First-principles data

Within DFT-PBEsol, the (110) surface of ScHfN2 (P4/mmm) (9.0 Å film) is found to have a surface energy σ of 1.58 J m-2.
Within DFT-HSE06, the (010) surface of SrYAgSTe2 (Cmcm) (7.1 Å film) is found to have a calculated band gap of 1.78 eV.
Within Stillinger-Weber (force field), Cd4Zn6Se3STe6 (Cm) is found to have a volume of 27.7 A^3/atom.
Palladium-site germanium in B2 PdAl (1 out of 16) was studied in DFT-PBEsol, where its density of electronic states g(E) within roughly 0.4 eV on either side of the Fermi level equals 0.302 states/eV per atom.
The (11-20) facet of Zr2TiNbN4 (P-6m2) (7.6-Å-thick slab) was studied in DFT-HSE06, where its density of electronic states g(E) within roughly 0.2 eV on either side of the Fermi level equals 0.295 states/eV per atom.
Hf2TiNi2 (Immm) was studied in DFT (LDA) (remark: doubtful: it includes the strain energy of another functional's geometry), where its formation energy from the elements equals -0.35 eV per atom.
Bismuth-site manganese (site 2 of 3) in Bi2Te (P-3m1) (1 out of 24) was studied in r2SCAN+D3(BJ) (remark: doubtful), where its ΔE_sub equals -0.73 eV.
HfS2 (R-3m) was studied in rVV10, where its electron effective mass equals 0.46 m₀.
Within HSE06+D3, SbTeBr (P3m1) is found to have a volume of 33.3 A^3/atom.
Within DFT (LDA), chalcopyrite CuBS2 is found to have a calculated maximum bandgap in the neighbourhood of the Fermi energy of 1.720 eV and a calculated ε(lowest unoccupied) − ε(highest occupied) of 1.720 eV. Experimentally, it has an optical gap of 3.61 eV (at an unstated temperature, by diffuse reflectance, on a powder).
HfCo2Al5 (I4/mmm) was studied in DFT-r2SCAN, where its lattice parameter a equals 3.937 angstrom and its unit-cell parameter c equals 14.57 angstrom.
Within DFT-r2SCAN, LiAgCuPS4 (Aem2) is found to have a calculated band gap of 2.02 eV.